First-principles data

Within GGA-PBEsol, NiCo₂Mo₂ (I4/mmm) (biaxially strained by +2.25% in the (110) plane) is found to have an ε⊥ (normal to the (110) plane) of -3.406 %. Within GGA-PBE, Ga₃Y₂N₅ (I4/mmm) is found to have a theoretical band gap of 0.49 eV. ZnMg₃S₂Se₂ (I4/mmm) (uniaxial strain ∥ [100]: +1.5%) was studied in MACE-MPA-0 (machine-learned potential), where its V/N equals 19.2 Å³/atom. V₂GeO (Cmmm) (at a pressure of 4 GPa) was studied in LDA, where its DOS within ~0.2 eV of EF equals 0.675 states/eV per atom. Ga₃Co₂Ir (P4/mmm) (at a pressure of 6 GPa) was studied in GGA-PBEsol, where its V/N equals 11.9 Å³/atom. GeY₂S₄ (I-4m2) was studied in GGA-PBE, where its hole eff. mass (directional harmonic avg.) equals 0.530 m_0. Ta₂Zr (I4/mmm) (uniaxial strain ∥ [001]: +1.5%) was studied in GGA-PBEsol (remark: without LO-TO splitting), where its highest phonon wavenumber at q = 0 (without LO–TO splitting) equals 169 cm-1. Within CHGNet 0.3.0 (machine-learned potential), thortveitite-type Mg2As2O7 (C2/m) (-1.6% uniaxial strain along [100]) is found to have a V/N of 12.2 Å³/atom. Experimentally, unstrained Mg2As2O7 (C2/m) has a volume of 11.77 Å³/atom (diffraction). Within SCAN, BiInCuAu₂ (P3m1) is found to have a DOS within ~0.2 eV of EF of 0.355 states/eV per atom. Within GGA-PBEsol, SnAg₂Au (Pmm2) is found to have a V/N of 18.8 Å³/atom. IrPtGe2 (Pmc21) was studied in GGA-PBE, where its theoretical band gap equals 0.00 eV. Within LAK, TaNbP2 (P3m1) (remark: doubtful) is found to have a DOS within ~0.2 eV of EF of 0.435 states/eV per atom.